DFT results

barium titanium fluoride (BaTiF5) (C2/c, No. 15), neutral fluorine vacancy defect (site 2 of 3), 42-atom cell, chemical potentials of the pure elements | SevenNet-0 (machine-learned potential) | E_f 5.5 eV
Ca2PdAu (P21/m), (010) surface, 6.7 Å film | HSE06 | mean density of states in a window of roughly ±0.2 eV centred on EF 0.497 states/eV per atom
Ba3 O1 Sb2 (Pbam, No. 55) | HSE06 | calculated widest gap in the density of states around EF 0.885 eV | calculated occupied-unoccupied gap 0.885 eV
Zr2PdGe2 (P4/mbm), (100) surface, 13.2 Å film | r²SCAN | surface energy γ 1.9 J m⁻²
CuPd6AuSn4 intermetallic (P-3m1, No. 164), (10-10) surface, 7.8 Å thick | rev-vdW-DF2 (remark: doubtful) | mean density of states in a window of roughly ±0.2 eV centred on EF 0.489 states/eV per atom
Cu2CdSiS4 (Pmn21), Pt substituting for Si, 1 in 4 | PBEsol | calculated widest gap in the density of states around EF 0.558 eV | calculated occupied-unoccupied gap 0.000 eV [experiment: undoped Cu2CdSiS4 (wurtz-stannite, Pmn21): band gap = 2.45 eV (300 K, indirect)]
high-pressure delta-divanadium pentoxide | HLE16 | calculated widest gap in the density of states around EF 1.236 eV | calculated occupied-unoccupied gap 1.236 eV [experiment: V2O5 (Pmmn): optical gap = 2.31 eV (powder, diffuse reflectance)]
Ag4In5 intermetallic, (100) slab, ~10 Å thick, outermost In replaced by Au | TM (remark: doubtful: the cells may differ in a second way, such as a distortion that only some of them made, so their differences needn't come from the stated change) | mean density of states in a window of roughly ±0.2 eV centred on EF 0.437 states/eV per atom
magnesium yttrium nickel silicide (MgYNi2Si2) (P-3m1, No. 164), (10-10) surface, 17.4 Å thick | PBEsol | mean density of states in a window of roughly ±0.2 eV centred on EF 0.584 states/eV per atom
ScPtGa (Pnma), (010) surface, 4.3 Å film | HISS+SOC (remark: doubtful: it includes the strain energy of another functional's geometry) | surface energy γ 1.8 J m⁻²
calcium pyroselenite (C2/c, No. 15), (001) surface, 13.4 Å thick | r2SCAN+D3(BJ) | surface energy γ 0.4 J m⁻²
barium metatitanate (C2221, No. 20), gadolinium substitutional on barium (site 1 of 2), substituted fraction x = 1/6 | r²SCAN | net spin magnetization integrated over the cell 6.042 μ_B | largest single-site spin moment (m_max) 6.924 μ_B
O7 Pb4 S1 (R3, No. 146) | OFR2 (remark: doubtful: the average over energy may be far from the value at the Fermi level itself, and can even change the other way) | mean density of states in a window of roughly ±0.4 eV centred on EF 0.467 states/eV per atom
CaAu6Zn6 (P6/mmm), neutral Zn vacancy, 39-atom cell | HSE06 | mean density of states in a window of roughly ±0.4 eV centred on EF 0.291 states/eV per atom
ThSi2-type yttrium disilicide, palladium substitutional on silicon, substituted fraction x = 1/20 | vdW-DF3-opt1 (remark: doubtful: it includes the strain energy of another functional's geometry) | substitutional energy -2.4 eV
yttrium selenide fluoride (P63/mmc, No. 194), (10-10) surface, 7.0 Å thick | HSE06 | calculated bandgap 3.4 eV